Simulation summary

CO<sub>2</sub> (P4<sub>2</sub>/mnm), P = 1 GPa | SevenNet-l3i5+D3(BJ) (machine-learned potential) | lowest optical phonon at the zone centre (negative if imaginary) 88.84 cm⁻¹
Ta2MoOs (Fm-3m), +4.5% biaxial strain in the (111) plane | BEEF-vdW | density of states within about 0.2 eV of the Fermi level 0.250 states/eV per atom | mean Fermi velocity 4.546 10⁵ m/s | energy relative to the unstrained cell 84.49 meV/atom | mean in-plane stress, positive in tension 17.42 GPa
FeNi<sub>14</sub>Pt (Amm2), under biaxial strain of -2.25% in the (100) plane | r²SCAN | net moment 0.9 μB/atom
FSSc (Pmmn) | rev-vdW-DF2 | mean electron mass 1.91 m_e
Ir3NiSi2 (Ibam) | r²SCAN-L (remark: doubtful: it includes the strain energy of another functional's geometry) | energy relative to the P-4m2 order 12.79 meV/atom
O<sub>7</sub>Sb<sub>2</sub>Sr<sub>2</sub> (C2/m) | HSE | calculated smallest direct gap 4.423 eV | hole mass (harmonic mean over directions) 2.138 m_e
HgLuSn<sub>2</sub> (P4/nmm) | HISS+SOC | calculated band gap 0.0 eV
BiIn2GaTe6 (Cm) | r²SCAN+D3(BJ) | energy of formation -0.3 eV/atom
Cl<sub>6</sub>HgNa<sub>2</sub>Sn (R3) | HSE | calculated smallest direct gap 2.869 eV
Cd3Cu2O5 (Immm) | SevenNet-l3i5 (machine-learned potential) (remark: without LO-TO splitting) | top optical phonon 645 cm-1
CuGe<sub>8</sub>Hf<sub>4</sub>Ni<sub>3</sub> (I-42m) | GGA-PBEsol | energy of formation -0.6 eV/atom
Al<sub>3</sub>Cu<sub>3</sub>Pt (R3m) | GGA-PBEsol | density of states within about 0.2 eV of the Fermi level 0.338 states/eV per atom
Br<sub>2</sub>GeH<sub>2</sub> (C2/m) | MS2 | calculated smallest direct gap 2.951 eV
LaMn2SiN (Cmcm), -0.75% uniaxial strain along [100] | HSE (remark: doubtful: the gap is so narrow that the bands may be crossed or inverted) | calculated smallest direct gap 0.138 eV
Ac<sub>2</sub>NaRuSe<sub>6</sub> (Fm-3m) | MS1 (remark: not the ground state) | volume 26 Å³/atom
LaMnO<sub>6</sub>Sb (P312) | rVV10+U (remark: doubtful) | hole mass (harmonic mean over directions) 2.215 m_e
HfPbSc (P4/nmm) | PET-MAD-S 1.6 (machine-learned potential) | elastic constant C44 25.48 GPa | Poisson's ratio (Hill average) 0.293 | longitudinal speed of sound in a polycrystal 3.477 km/s | transverse speed of sound in a polycrystal 1.881 km/s | elastic Debye temperature 216.6 K
Bi<sub>3</sub>La<sub>4</sub>Te (P2/c) | MS-PBEl | density of states within about 0.4 eV of the Fermi level 0.343 states/eV per atom
Ag | LDA | bulk modulus 136 GPa; vs expt.: bulk modulus 101 GPa
CsCl-type CaHg (Pm-3m) | HSE12s+SOC | volume 27 Å³/atom
FeLa<sub>3</sub>MnO<sub>14</sub>Sb<sub>3</sub> (R-3m) | GGA-PBEsol | net moment 0.4 μB/atom
ZnAl2O4 spinel (Fd-3m) | vdW-DF2 | calculated smallest direct gap 4.406 eV
Mn<sub>3</sub>Se<sub>6</sub>V (R-3), under biaxial strain of +1.6% in the (0001) plane | HSE | net moment 1.4 μB/atom
Cu (Fm-3m) | vdW-DF-cx | density of states within about 0.2 eV of the Fermi level 0.288 states/eV per atom | mean Fermi velocity 11.30 10⁵ m/s | shear modulus (Hill average) 66.27 GPa | Young's modulus (Hill average) 176.3 GPa | elastic constant C11 217.7 GPa | elastic constant C12 150.9 GPa; vs expt.: shear modulus 47 GPa (298 K), Young's modulus 130 GPa (fcc), C11 168.4 GPa (single crystal, 300 K, adiabatic), C12 121.6 GPa (fcc, 300 K, resonant ultrasound spectroscopy)
ordered YAs<sub>0.75</sub>P<sub>0.25</sub> (Pm-3m) | r²SCAN (remark: without LO-TO splitting) | top optical phonon 231 cm-1
Hg<sub>3</sub>Se<sub>4</sub>Te<sub>2</sub>Zn<sub>3</sub> (P3m1), under biaxial strain of +1% in the (0001) plane | PET-MAD-S 1.6 (machine-learned potential) | energy relative to the unstrained cell 1.417 meV/atom | mean in-plane stress, positive in tension 0.809 GPa
MnAu2In (Pmmm) | TM | net moment 0.0 μB/atom
C<sub>2</sub>Mo<sub>3</sub> (Cmcm) | HISS | volume 11 Å³/atom
Hg<sub>3</sub>MgSe<sub>2</sub>Te<sub>2</sub> (Cmmm) | MACE-MPA-0 (machine-learned potential) | energy of formation -0.3 eV/atom
CrHfN (P4/nmm) | BEEF-vdW | calculated band gap 0.0 eV
AuCl<sub>3</sub> (P2<sub>1</sub>/c) | GW (G0W0@r²SCAN) | calculated band gap 3.6 eV
CaCu4In2Sn (R-3m) | PET-OMat-S (machine-learned potential) | energy of formation 0.0 eV/atom